Simulation summary

tetragonal MgZnO2 (space group P-4m2) / PBE / electron effective mass m* 0.26 mₑ
cubic Ba2ZrPbO6 (space group Fm-3m), under biaxial strain of +2% in the (111) plane / PBEsol (remark: without LO-TO splitting) / ω_max(Γ) 717 1/cm
cubic LiTiRh2 (space group Fm-3m) / PBE / calculated band gap 0.00 eV
trigonal PbZn3Te4 (space group P3m1) / HSE06@PBE / calculated lowest direct bandgap 1.870 eV
cubic CsTlCl3 (space group Fm-3m), uniaxial strain ∥ [110]: +2%, transverse dimensions constant / PBEsol / electron effective mass m* 0.26 mₑ
Ga3AlAs4 (space group P-4m2) / PBE / calculated band gap 0.52 eV [lab value: Ga0.75Al0.25As (alloy, F-43m): band gap = 1.81 eV (film, 300 K, direct, reflectivity)]
orthorhombic MgHgSeTe (space group Pmm2) / PBEsol / calculated lowest direct bandgap 0.298 eV
LiAgPbN2 (space group P-4m2) / PET-OMat-S (machine-learned potential) / lowest ω_opt(Γ) (< 0 if imaginary) 12.13 1/cm
cubic Nb3Sb (space group Pm-3n), under biaxial strain of -2.4% in the (001) plane / AM05 (remark: doubtful) / near-Fermi-level density of states (DOS, window half-width ≈ 0.2 eV) 0.448 states/eV per atom
trigonal InGaSSe (space group P-3m1), under biaxial strain of +2.4% in the (0001) plane / HSE06@PBE / calculated lowest direct bandgap 0.883 eV
chalcopyrite CuGaSe2 (space group I-42d), +1.6% (001) biaxial strain, out-of-plane dimension fixed / SevenNet-0 (machine-learned potential) / energy relative to the unstrained structure 4.292 meV/atom / half-trace of the in-plane stress tensor (compression negative) 1.832 GPa
monoclinic LaYLu2O6 (space group Pm), -2% uniaxial strain parallel to [100] / PBE / electron effective mass m* 0.59 mₑ
CrTaS2Se2 (space group P3m1), +1.5% biaxial strain in the (0001) plane, other dimensions held / rev-vdW-DF2 / average distance from each atom to its closest neighbor 2.448 Å / shortest Cr–neighbor distance in the first coordination shell 2.350 Å / longest Cr–X distance (X = first-shell neighbor) 2.473 Å
RbLaOSe (space group Pmm2) / HSEsol / calculated lowest direct bandgap 1.945 eV
Ruddlesden–Popper KLaTiO4, under biaxial strain of +0.8% in the (001) plane / r2SCAN / volume 14.3 A^3/atom [lab value: unstrained KLaTiO4 (P4/nmm): volume = 14.20 Å³/atom (298 K, diffraction)]
orthorhombic Al2AsSb (space group Pmn21), with the lattice vectors of Ga2AsSb / RPBE / calculated lowest direct bandgap 0.953 eV
elpasolite Rb2NaAlF6 (space group Fm-3m) / mBJ / electron effective mass m* 0.57 mₑ
Sn3Si (space group P-4m2) / PBEsol / bulk modulus B0 50 GPa
trigonal TiSi3O8 (space group P3m1) / SevenNet-l3i5 (machine-learned potential) / volume 19.0 A^3/atom
PtNi3 (space group C2/m), no spin / RPBE / volume 12.5 A^3/atom
tetragonal LaMn2Si2 (space group I4/mmm), +1.5% uniaxial strain parallel to [110] / MACE-MPA-0 (machine-learned potential) / volume 17.5 A^3/atom [lab value: unstrained LaMn2Si2 (I4/mmm): volume = 17.96 Å³/atom (diffraction)]
orthorhombic Ta2O5 (space group Pmm2), -3% (001) biaxial strain, out-of-plane dimension fixed / r2SCAN / electron effective mass m* 0.59 mₑ
cubic TiSb (space group Fm-3m) / r2SCAN / volume 21.8 A^3/atom [lab value: TiSb (P63/mmc): volume = 22.91 Å³/atom (diffraction)]
tetragonal TiCo2Ni (space group P4/mmm), under biaxial strain of -0.8% in the (100) plane / r2SCAN (remark: doubtful) / net magnetization 0.45 μB/atom